DFT results

crystal & symmetry & functional & V/N [Å³ per atom] & lab value \\
\hline
CuAgHgSiTe$_{4}$ & I$\bar{4}$, No. 82 & r2SCAN & 30 & - \\
TiNbGe & I4/mmm, No. 139 & r2SCAN+rVV10 & 17 & - \\
zinc-blende CdSe & F$\bar{4}$3m, No. 216 & Stillinger-Weber (force field) & 28 & CdSe (P63mc): volume = 28.05 Å³/atom (diffraction) \\
GaAl$_{5}$PAs$_{5}$ & P3m1, No. 156 & MS2 & 23 & - \\